GGA-PBE gives B20 MnSi (P213) a magnetic moment per atom of 0.49 μB per atom. Experiment gives it a saturation moment per atom of 0.2 μB (magnetization measurement). optB88-vdW gives antifluorite Mg2Sn (Fm-3m) (+3% shear strain between [001] and [110]) (remark: doubtful: differences from other cells or methods may come from unequal k-meshes, smearings or other settings; without LO-TO splitting) a maximum zone-center phonon frequency (no LO-TO splitting) of 233 cm⁻¹. In the lab, unstrained Mg2Sn (antifluorite, Fm-3m) shows a highest zone-centre phonon of 221 cm⁻¹ (ceramic, 300 K, Raman spectroscopy).